First-principles data

According to PET-OMat-S (machine-learned potential), ZrPSe (Immm, #71) has a volume per atom of 19.5 Å^3/atom.
At the MS-B86bl level, RhCr (Pmma, #51) shows a volume per atom of 12.5 Å^3/atom.
At the AM05 level, VCrPt4 (Pmmm) shows a near-Fermi-level density of states (DOS, window half-width ≈ 0.2 eV) of 0.860 states/eV per atom, a spin polarization ratio near the Fermi energy of 16.21 % and a maximum local spin moment of 1.625 μ_B.
At the HSEsol level, Zr2Nb2Pd (I4/mmm) shows a computed VBM–CBM gap of 0.00 eV.
According to r²SCAN, V3N (P6322, #182) has a volume per atom of 11.4 Å^3/atom.
According to r²SCAN, GaZnMg (P63/mmc, #194) has a calculated density of 5.090 g/cm3, a mean nearest-neighbor separation of 2.656 Å, a unit-cell parameter a of 4.329 Å, a unit cell dimension c of 6.409 Å and a mean distance between the magnesium site and the 12 closest atoms of 2.969 Å.
According to LDA (VWN), Pb2SnSTe2 (P3m1) (at 1.5 GPa) has a computed VBM–CBM gap of 0.23 eV.
According to PBEsol, Cu2ScLaO4 (P-3m1, #164) has a bulk modulus K of 120 GPa.
At the MACE-MPA-0 (machine-learned potential) level, Al9Ni2Sr (P6/mmm, #191) shows a volume per atom of 17.8 Å^3/atom.
At the PBEsol level, SrHfO3 (Cmcm) (+1.5% biaxial strain in the (001) plane) shows an ε_s of 32.4. Experimentally, unstrained SrHfO3 (Pnma) has a static permittivity of 19 (approximate value).
At the PET-OMAD-S (machine-learned potential) level, W2Nb3 (R-3m, #166) (remark: without LO-TO splitting) shows a highest Γ-point phonon frequency of 218 1/cm.
At the r²SCAN level, Ir2LaBaGe6 (Amm2, #38) shows a near-Fermi-level density of states (DOS, window half-width ≈ 0.2 eV) of 0.311 states/eV per atom, a VRH shear modulus G of 55.43 GPa, a Young's modulus (Voigt–Reuss–Hill average) of 140.6 GPa, an isotropic Poisson ratio (VRH) of 0.268, a polycrystalline P-wave velocity of 4.446 km s⁻¹ and a v_t (polycrystal) of 2.503 km s⁻¹.
At the r²SCAN level, PdSi2 (Fm-3m) (remark: without LO-TO splitting) shows a highest Γ-point phonon frequency of 264 1/cm.
At the TM level, SnPdLa (P-62m, #189) ([11-20] axis strained uniaxially by +4.5%) shows a near-Fermi-level density of states (DOS, window half-width ≈ 0.2 eV) of 0.301 states/eV per atom.
According to rMS-RPBEl, Ti4SiCN2 (Pmm2, #25) (remark: doubtful: the average over energy may be far from the value at the Fermi level itself, and can even change the other way) has a near-Fermi-level density of states (DOS, window half-width ≈ 0.2 eV) of 0.413 states/eV per atom.
According to r²SCAN, MgCO3 (P321, #150) has a softest optical mode frequency at q = 0 (negative if unstable) of 129.0 1/cm, an average κ_L at room temperature of 10.25 W m⁻¹ K⁻¹, a κ_L (⊥ c, 300 K) of 10.85 W m⁻¹ K⁻¹, a κ_L along the c axis at room temperature of 9.044 W m⁻¹ K⁻¹ and an isotropic average of the lattice thermal conductivity tensor at room temperature in the absence of isotopic disorder of 10.37 W m⁻¹ K⁻¹. Experiment gives MgCO3 (R-3c) a thermal conductivity of 7.95 W/(m K) (polycrystal, 99% dense, 308 K, measured on a machined disk). Experiment gives MgCO3 (magnesite, R-3c) a thermal conductivity of 5.84 W/(m K) (293 K) and a thermal conductivity of 5.82 W/(m K) (298 K, natural).
According to HSE06, SnMn4Sr4Ge3 (I4mm, #107) (remark: not the ground state; doubtful) has a volume per atom of 26.4 Å^3/atom.
According to HSE06, CuAu4 (I4/mmm, #139) has a volume per atom of 16.5 Å^3/atom.
According to PET-OMat-S+D3(BJ) (machine-learned potential), Cd2PbS2Te (Imm2) (on the lattice of Cd2HgS2Te) has a softest optical mode frequency at q = 0 (negative if unstable) of -37.63 1/cm.
According to PBEsol, Mn2LaSb2 (P-3m1, #164) has a bulk modulus K of 63 GPa.
At the LDA (VWN) level, AlWNb2 (Fm-3m, #225) shows a near-Fermi-level density of states (DOS, window half-width ≈ 0.2 eV) of 1.114 states/eV per atom and a mean Fermi velocity ⟨v_F⟩ of 2.744 10⁵ m/s.
According to DD-RSH-CAM, orthorhombic BeSiN2 (Pna21, #33) (under biaxial strain of +1.6% in the (001) plane) has a computed VBM–CBM gap of 7.65 eV.
According to r²SCAN, AgIrCaBaN (Imma, #74) (under biaxial strain of -0.5% in the (001) plane) has a largest Ag–ligand distance in the first coordination shell of 3.308 Å and an ε_zz (z normal to the (001) plane) of 0.474 %.
According to rev-vdW-DF2, CoAgP (F-43m, #216) has a near-Fermi-level density of states (DOS, window half-width ≈ 0.2 eV) of 0.873 states/eV per atom, a mean Fermi velocity ⟨v_F⟩ of 4.055 10⁵ m/s, a spin polarization ratio near the Fermi energy of -13.44 % and a maximum local spin moment of 0.644 μ_B.
At the MS-PBEl level, Be2Mg2STe3 (Pmm2) shows a volume per atom of 25.6 Å^3/atom.
According to PBEsol, BaTiRuAs2 (I-4m2) has an intrinsic resistivity at 300 K of 48.7 μΩ-cm.
At the vdW-DF-C09 level, Zn3Cd2Se4Te (Imm2, #44) shows a conduction-band effective mass of 0.07 mₑ.
According to PET-OMat-S (machine-learned potential), ScLi3As2 (P-3m1, #164) (remark: without LO-TO splitting) has a highest Γ-point phonon frequency of 464 1/cm.
According to MACE-MPA-0 (machine-learned potential), Sn2Au2InPd (R3m, #160) has a volume per atom of 23.6 Å^3/atom.
At the HSE06 level, corundum-type V2O3 (R-3c) (+2.4% uniaxial strain along [0001], other dimensions held) shows a maximum local spin moment of 1.685 μ_B, a total energy per atom referenced to zero strain of 6.573 meV atom⁻¹ and a σ_uniaxial (tensile > 0) of 8.521 GPa. In experiments on unstrained V2O3 (R-3c), the ordered moment is 1.2 μB (for V).
At the HSE06 level, ZrHfO4 (P-4m2, #115) shows a computed lowest direct band-gap energy E_dir of 5.816 eV.
At the vdW-DF3-opt1 level, Ge3Sb2SeTe5 (R3m, #160) shows a computed VBM–CBM gap of 0.00 eV.